First-principles data

We ran vdW-DF3-opt1 on PbFI (P4/nmm) (remark: doubtful: it relaxed to a cell whose proportions differ from the given one's by over 8%) and found that its volume is 26 Å³ per atom. In experiments on it, the volume is 26.33 Å³/atom (293 K, diffraction).

We ran PET-OMat-S (machine-learned potential) on HfAl5 (Cmmm) and found that its volume is 17 Å³ per atom.

We ran PET-OMat-S+D3(BJ) (machine-learned potential) on ordered AlTeBr0.5I0.5 (#8) and found that its volume is 34 Å³ per atom.

When Fe7 Ga1 (#139) (-1.5% biaxial strain in the (110) plane) is calculated with PBEsol, the volume is 11 Å³ per atom.

When ordered Ag2Si0.5Ge0.5Se2.5S0.5 (#8) is calculated with SevenNet-l3i5 (machine-learned potential), the volume is 26 Å³ per atom.

When Sn4CdTe5 (I4/m) is calculated with PBEsol, the volume is 30 Å³ per atom.

When La1 Li1 Mg1 Pd2 (#119) (-0.8% uniaxial strain along [100]) is calculated with vdW-DF-cx, the volume is 20 Å³ per atom.

We ran optB88-vdW on Cu1 Ga1 Ir1 Pt1 (#216) and found that its volume is 14 Å³ per atom.